First-principles data

Within r2SCAN, L12 Pd3Y is found to have a mean atomic volume of 17 Å³ per atom. When it is measured, the volume is 16.89 Å³/atom (diffraction).
intermetallic La2IrAgAu [P4/nmm, tetragonal] was studied in r2SCAN, where its mean atomic volume equals 25 Å³ per atom.
CeHO [R-3m, rhombohedral] was studied in r2SCAN, where its mean atomic volume equals 15 Å³ per atom.
Within r2SCAN, CoNiP (cobalt nickel phosphide) [Pnma, orthorhombic] is found to have a mean atomic volume of 11 Å³ per atom.
Within r2SCAN+U, MnSb2O6 [P42/mnm] is found to have a mean atomic volume of 12 Å³ per atom. When MnSb2O6 (P321) is measured, the volume is 11.75 Å³/atom (diffraction).
La4CuMn3O12 (lanthanum copper manganese oxide) [P-1, triclinic] was studied in r2SCAN+U, where its mean atomic volume equals 12 Å³ per atom.
Ba2Cu2RhO6 (barium copper rhodium oxide) [R-3m, rhombohedral] was studied in r2SCAN, where its mean atomic volume equals 14 Å³ per atom.
Within r2SCAN, Ta3Fe8Ga [P3m1] is found to have a mean atomic volume of 13 Å³ per atom.
Within r2SCAN+U, PaWO4 [I-4m2] is found to have a mean atomic volume of 15 Å³ per atom.
intermetallic PdAuSn6 [C2/m, monoclinic] was studied in r2SCAN, where its mean atomic volume equals 27 Å³ per atom.
Within r2SCAN, Y8BSe4S3 [R-3m] is found to have a mean atomic volume of 22 Å³ per atom.
Na4FeO3 (sodium iron oxide) [P21/c, monoclinic] was studied in r2SCAN+U, where its mean atomic volume equals 15 Å³ per atom. As measured, Na4FeO3 (Cc) has a volume of 14.99 Å³/atom (diffraction).
Sr2AlOsO6 (strontium aluminum osmium oxide) [Fm-3m, cubic] was studied in r2SCAN, where its mean atomic volume equals 12 Å³ per atom.
Na3CoMn3S8 (sodium cobalt manganese sulfide) [R-3m, rhombohedral] was studied in r2SCAN, where its mean atomic volume equals 19 Å³ per atom.
AuNa2SbCl6 [P1, triclinic] was studied in r2SCAN+rVV10, where its mean atomic volume equals 26 Å³ per atom.
Ni6Cd2PbTe3O18 [P63/m, hexagonal] was studied in r2SCAN+U, where its mean atomic volume equals 11 Å³ per atom.
Within r2SCAN, intermetallic Sc2NiPt2 [Immm, orthorhombic] is found to have a mean atomic volume of 17 Å³ per atom.
LaAu8Al2 [P-1] was studied in r2SCAN, where its mean atomic volume equals 19 Å³ per atom.
Within r2SCAN, Ca2NiCuP2 (calcium nickel copper phosphide) [P-6m2, hexagonal] is found to have a mean atomic volume of 18 Å³ per atom.
intermetallic PtCu4Ga [P-3m1, trigonal] was studied in r2SCAN, where its mean atomic volume equals 13 Å³ per atom.
Within r2SCAN, intermetallic La2Pt [Pnma, orthorhombic] is found to have a mean atomic volume of 29 Å³ per atom.
Within r2SCAN, intermetallic MgInGa [F-43m, cubic] is found to have a mean atomic volume of 23 Å³ per atom.
Na4VO4 [P-1] was studied in r2SCAN+U, where its mean atomic volume equals 14 Å³ per atom.
Rb2U3HfO12 (rubidium uranium hafnium oxide) [R-3m, rhombohedral] was studied in r2SCAN, where its mean atomic volume equals 19 Å³ per atom.